Simulation summary

We ran vdW-DF-C09 on Sb1 Te4 V1 (No. 194) and found that its magnetic moment is 0.20 μB/atom.

When a two-dimensional crystal of Fe1 I2 (biaxial in-plane strain ε = -2.4%) is calculated with PBE, the magnetic moment is 1.33 μB/atom.

When Fe3 In1 Ir4 (No. 47) is calculated with LDA, the magnetic moment is 1.42 μB/atom.

We ran r2SCAN on Hf2 Nb1 O8 Ti1 (No. 35) and found that its magnetic moment is 0.08 μB/atom.

We ran PBE on Co3 Fe5 (No. 65) (biaxial ε∥ = +0.75%, (001) plane) and found that its magnetic moment is 2.26 μB/atom.

We ran PBEsol on Eu1 O3 Ti1 (No. 221) (biaxial ε∥ = +1.2%, (110) plane) and found that its magnetic moment is 1.37 μB/atom. When unstrained Eu1 O3 Ti1 (perovskite, slightly tetragonal at low temperature, I4/mcm) is measured, the saturation moment per atom is 1.346 μB (powder, SQUID magnetometry).

We ran PBE on Cr1 Hf2 N5 Nb2 (No. 139) (biaxial ε∥ = +1.2%, (001) plane) and found that its magnetic moment is 0.21 μB/atom.

When Mn3 O6 Te1 (No. 146) is calculated with PBE, the magnetic moment is 0.50 μB/atom.

When Bi2 Mn1 Te4 (No. 166) is calculated with rev-vdW-DF2, the magnetic moment is 0.71 μB/atom.

When O6 Ru1 Sr2 Zr1 (No. 87) (-4.5% (001) biaxial strain, out-of-plane dimension fixed) is calculated with PBEsol, the magnetic moment is 0.20 μB/atom.

When Bi2 Mn1 Se4 (No. 12) (biaxial ε∥ = -0.5%, (001) plane) is calculated with r2SCAN, the magnetic moment is 0.71 μB/atom.

When MoVS2Se2 (P-6m2) is calculated with revPBE, the magnetic moment is 0.16 μB/atom.

We ran PBE on MnS2 (Pnnm) (+1.5% uniaxial strain along [100], other dimensions held) and found that its magnetic moment is 0.00 μB/atom.

We ran PBE on O4 Ta1 V1 (No. 65) (uniaxially strained by +2.4% along [001]) and found that its magnetic moment is 0.33 μB/atom.

When Sr3CoGe5O14 (P321) is calculated with r2SCAN, the magnetic moment is 0.13 μB/atom.

We ran PW91 on Ni3Pt (Pm-3m) (on the lattice of Ni3Fe) (remark: doubtful) and found that its magnetic moment is 0.52 μB/atom. In the lab, unstrained Ni3Pt (Cu3Au type, Pm-3m) shows a saturation moment per atom of 0.415 μB (0 K, ordered state).